PBE0 run on monoclinic ordered BaSe₀.₆S₀.₂Te₀.₂ (Cm) finished: calculated bandgap energy = 3.35 eV
DFT-r2SCAN run on Mg6SiO8 (Fm-3m), neutral Mg vacancy, 60-atom cell, from the pure elements finished: ΔEf = 9.29 eV
DFT-HSE06 run on trirutile magnesium tantalate, H_O (site 2 of 2), sublattice concentration 1/24 (remark: doubtful: the cell isn't fully relaxed) finished: calculated widest gap in the density of states around EF = 4.326 eV, calculated gap between the highest occupied and lowest unoccupied levels = 0.000 eV, total magnetic moment per cell = 0.750 Bohr magnetons, largest on-site spin moment = 0.123 Bohr magnetons [lab value: undoped MgTa2O6 (P42/mnm): band gap = 4.28 eV (absorption edge in optical transmission)]
MACE-MPA-0+D3(BJ) (machine-learned potential) run on tetragonal ordered Mg₀.₂₅Zn₀.₅Hg₀.₂₅Te (I4̄) finished: cell volume per atom = 31.3 Å3/atom
DFT-r2SCAN run on FeCo2Al8 (Immm) (remark: not the ground state) finished: density of states within about 0.4 eV of the Fermi energy = 0.243 states/eV per atom, DOS spin polarization near EF = 15.65 %, largest on-site spin moment = 1.444 Bohr magnetons
DFT-r2SCAN run on tetragonal NbNi₂ (I4/mmm) finished: cell volume per atom = 13.0 Å3/atom
rVV10 run on monoclinic ordered Hf₀.₅Ti₀.₅S₂ (C2/m) finished: modulus of rigidity (Hill average) = 26.59 GPa, VRH Young's modulus = 65.70 GPa, isotropic Poisson ratio (VRH) = 0.235
DFT-PBEsol run on HfAgZn, (101̄0)-oriented slab, thickness: approx. 13 Å, indexing: ordered cell, substitution: Cd for outermost Ag finished: density of states within about 0.2 eV of the Fermi energy = 0.771 states/eV per atom
DFT-PBEsol run on tetragonal Zr₃RuRh₂ (P4/mmm) finished: density of states within about 0.4 eV of the Fermi energy = 0.794 states/eV per atom
EAM (force field) run on Ta3W5 (P4/mmm) finished: cell volume per atom = 16.5 Å3/atom
DFT-r2SCAN run on tetragonal AuAlS₂ (P4₂/m), V_Al⁰, 32-atom simulation cell finished: total magnetic moment per cell = 3 Bohr magnetons, largest on-site spin moment = 0.402 Bohr magnetons
PET-OMAD-S (machine-learned potential) run on orthorhombic In₃Te (Pnma) finished: ΔHf = -0.11 eV/atom